Simulation summary

strontium lutetium ruthenium oxide Sr₂LuRuO₆ [P2₁/c] by DFT-r2SCAN => energy of formation -2.75 eV/atom
LuHf2N [Cmmm] by DFT-r2SCAN => energy of formation -0.95 eV/atom
TiRh₈ intermetallic [I4/mmm] by DFT-r2SCAN => energy of formation -0.27 eV/atom
La₄SiO₂ [Cmcm] by DFT-r2SCAN => energy of formation -1.95 eV/atom
AgZn₃ intermetallic [P-6m2] by DFT-r2SCAN => energy of formation -0.02 eV/atom; vs experiment: AgZn3 (P63/mmc): formation enthalpy -21.8 kJ/mol (298 K)
Ta2TeS2 [P21/m] by DFT-r2SCAN => energy of formation -0.91 eV/atom
ordered Hg₀.₂₅Zn₀.₇₅Te [Pmn2₁] by DFT-r2SCAN => energy of formation -0.47 eV/atom
V2MnSi6 [C222] by DFT-r2SCAN => energy of formation -0.36 eV/atom
platinum telluride PtTe₂ [P-3m1] by r2SCAN+rVV10 => energy of formation -0.43 eV/atom; vs experiment: formation enthalpy -81 kJ/mol (powder, 298.15 K, calorimetry)
titanium chromium arsenide TiCrAs [P-62m] by DFT-r2SCAN => energy of formation -0.63 eV/atom
ordered K₁.₅Na₀.₅PO₃F [P-3m1] by DFT-r2SCAN => energy of formation -2.61 eV/atom
InSb₂Se₃ [C2/m] by r2SCAN+rVV10 => energy of formation -0.32 eV/atom
magnesium platinum silicide Mg₂Pt₄Si₃ [Cmce] by DFT-r2SCAN => energy of formation -0.78 eV/atom
Nb₂Se₂S [P2₁/m] by DFT-r2SCAN => energy of formation -1.05 eV/atom
ordered Mg₀.₅Hg₀.₅Te [I-42d] by DFT-r2SCAN => energy of formation -0.62 eV/atom
Cu₃Ag intermetallic [P4/nmm] by DFT-r2SCAN => energy of formation 0.06 eV/atom
RbInMo2O8 [P-3m1] by DFT-r2SCAN => energy of formation -2.14 eV/atom
K2Te3 [Pnma] by r2SCAN+rVV10 => energy of formation -0.86 eV/atom
strontium rhodium hydride SrRh₂H₇ [Cmmm] by DFT-r2SCAN => energy of formation -0.36 eV/atom
Ca₄NH₅ [P-3m1] by r2SCAN+rVV10 => energy of formation -0.69 eV/atom
MnSc2O4 [Fd-3m] by DFT-r2SCAN => energy of formation -3.29 eV/atom
CaLaAlO4 [I4mm] by DFT-r2SCAN => energy of formation -3.47 eV/atom
titanium vanadium oxide Ti₂V₄O₉ [P-3c1] by DFT-HSE06 => energy of formation -2.91 eV/atom
potassium scandium fluoride KSc₂F₇ [Cmmm] by DFT-r2SCAN => energy of formation -4.06 eV/atom
potassium lithium iron oxide KLi₂FeO₃ [Cmcm] by r2SCAN+U => energy of formation -1.84 eV/atom
Sc₂MoO₁₀Te₂ [P2₁/c] by DFT-r2SCAN => energy of formation -2.29 eV/atom
Lu₂Se₂S [Immm] by r2SCAN+rVV10 => energy of formation -2.15 eV/atom
scandium indium telluride ScInTe₃ [R3m] by r2SCAN+rVV10 => energy of formation -0.92 eV/atom
post-spinel Mn₃O₄ by DFT-r2SCAN => energy of formation -2.04 eV/atom; vs experiment: Mn3O4 (I41/amd): formation enthalpy -2.0548 eV/atom (298 K)
calcium gallium arsenide Ca₃GaAs₃ [Pnma] by r2SCAN+rVV10 => energy of formation -1.21 eV/atom
D024 ZrPd3 [P63/mmc] by DFT-r2SCAN => energy of formation -0.85 eV/atom; vs experiment: formation enthalpy -338 kJ/mol
ordered BaHf₀.₁₂₅Ti₀.₈₇₅O₃ [I4mm] by DFT-r2SCAN => energy of formation -3.43 eV/atom